DFT (PBEsol) run on HfMoO5 (Cm), Cm order with 71% unlike pairs finished: calculated density = 5.943 g/cm³, mean nearest-neighbour distance = 1.847 Å, unit-cell edge length a = 7.774 Å, b = 7.641 Å, unit-cell parameter c = 6.970 Å, interaxial angle β in the conventional cell = 106.9 deg
DFT-LDA run on cubic NaTaO3 (Pm-3m), under an applied pressure of 16 GPa finished: me* = 0.36 m_0
PET-OMat-S+D3(BJ) (machine-learned potential) run on AlB5N3P3 (C2) finished: average volume per atom = 14.6 A^3/atom
r2SCAN meta-GGA run on AuAgPb2 (Fm-3m) finished: calculated energy gap = 0.00 eV
WC run on ordered CuIn0.5Al0.5O2 (P-3m1) finished: average volume per atom = 11.7 A^3/atom
DFT (PBE) run on WN2 (P63/mmc), -1.2% axial strain in the [0001] direction finished: average strain perpendicular to the loading direction = 0.328 %
DFT (PBE) run on alpha-TeVO4 (P21/c), +4.5% uniaxial strain along [100] finished: maximum distance from V to its first-shell neighbors = 2.083 Å, average strain perpendicular to the loading direction = -0.674 %
CHGNet 0.3.0 (machine-learned potential) run on fcc Fe (Fm-3m) (remark: not the ground state) finished: C11 = 31.63 GPa, C12 = 53.25 GPa, C44 = 67.36 GPa [expt.: C11 = 154 GPa (fcc, 1428 K), C12 = 122 GPa (γ (fcc), single crystal, 1428 K, adiabatic, approximate), C44 = 77 GPa (γ (fcc), single crystal, 1428 K, adiabatic, approximate)]
DFT (PBE) run on CuIn4 (I4/mmm), +1.5% axial strain in the [100] direction finished: average volume per atom = 23.7 A^3/atom
GW (G₀W₀@PBE) run on cubic perovskite YAlO3, under an applied pressure of 15 GPa finished: calculated energy gap = 4.75 eV
GLLB-SC run on spinel Si3N4 (remark: doubtful) finished: mh* (harmonic average over directions) = 0.871 m_0
DFT (PBEsol) run on NiNbO4 (P2/c), on the lattice of FeNbO4 finished: net spin moment = 0.17 μ_B/atom
SevenNet-l3i5 (machine-learned potential) run on MnRhGe (P-62m) finished: average volume per atom = 15.0 A^3/atom [expt.: MnRhGe (Ima2): volume = 14.71 Å³/atom (diffraction)]
DFT (PBE) run on half-Heusler ScPdSb (F-43m) finished: calculated density = 6.987 g/cm³, mean nearest-neighbour distance = 2.763 Å, unit-cell edge length a = 6.380 Å, ⟨dNN⟩ (Pd site, 8-fold coordination) = 2.763 Å
PW91 run on YF3 (Fm-3m) finished: calculated lowest direct band-gap energy E_dir = 6.206 eV
PET-MAD-S 1.6 (machine-learned potential) run on Pt3Cu2Hg3 (P4mm), under biaxial strain of -1% in the (001) plane finished: strain energy Es = 1.143 meV per atom, mean biaxial stress (tension positive) = -1.101 GPa
rev-vdW-DF2 run on Cu2SeBr2 (Pmmm) finished: formation energy from the elements = -0.26 eV atom⁻¹
MACE-MPA-0 (machine-learned potential) run on Fe4CoO5 (I4/mmm) finished: shear modulus (VRH average) = 40.66 GPa, E_Hill = 113.6 GPa, C11 = 250.4 GPa, C12 = 124.7 GPa, C13 = 173.9 GPa, C33 = 201.9 GPa
revPBE run on ordered Ge0.25Si0.75 (P3m1), under an applied pressure of 1 GPa (remark: without LO-TO splitting) finished: highest-frequency Γ mode without LO–TO splitting = 483 cm⁻¹ [expt.: Ge0.25Si0.75 (diamond-type random alloy, Fd-3m): highest zone-centre phonon = 502 cm⁻¹ (film, 300 K, Raman scattering)]
DFT (PBEsol) run on L12 Ni3Ge (Pm-3m) finished: bulk elastic modulus = 221 GPa
DFT (PBEsol) run on Cs2PbSnCl6 (P4/m), -1% axial strain in the [110] direction finished: average volume per atom = 33.4 A^3/atom
PET-OMat-S (machine-learned potential) run on ordered WSe1.5Te0.5, sheet finished: average two-dimensional elastic modulus E2D = 97.50 N/m
DFT (PBEsol) run on CsKPtF6 (F-43m) (remark: doubtful) finished: mh* (harmonic average over directions) = 8.130 m_0
SCAN run on TiNbMo2 (Imm2), +1.6% axial strain in the [100] direction finished: DOS within ~0.2 eV of EF = 0.809 states/eV per atom, mean Fermi speed = 4.333 10⁵ m/s
r2SCAN meta-GGA run on Sr2HfFeO6 (Fm-3m), (001)-plane biaxial strain: +1.6%, cell clamped out of plane (remark: doubtful) finished: net spin moment = 0.40 μ_B/atom
r2SCAN meta-GGA run on TaS2, sheet, +1% biaxial strain in its plane finished: frequency of the lowest Γ-point optical mode (negative values denote imaginary frequencies) = 219.5 cm⁻¹
PET-OMat-S (machine-learned potential) run on RbSrLaWO6 (F-43m) finished: frequency of the lowest Γ-point optical mode (negative values denote imaginary frequencies) = -141.8 cm⁻¹
DFT (PBE) run on K2ZrWO6 (P4/mmm) finished: average volume per atom = 13.5 A^3/atom
DFT-LDA run on Zn6S3SeTe2 (P3m1) finished: calculated energy gap = 0.31 eV
GW (G₀W₀@PBEsol) run on CsLiSO (P3m1) finished: calculated lowest direct band-gap energy E_dir = 2.507 eV
DFT (PBE) run on CrMoCN (Cm) finished: DOS within ~0.4 eV of EF = 0.640 states/eV per atom
DFT (PBEsol) run on ordered MgSn0.5Ge0.5N2 (Pc), +2% axial strain in the [001] direction finished: maximum distance from Mg to its first-shell neighbors = 2.135 Å, average strain perpendicular to the loading direction = -0.553 %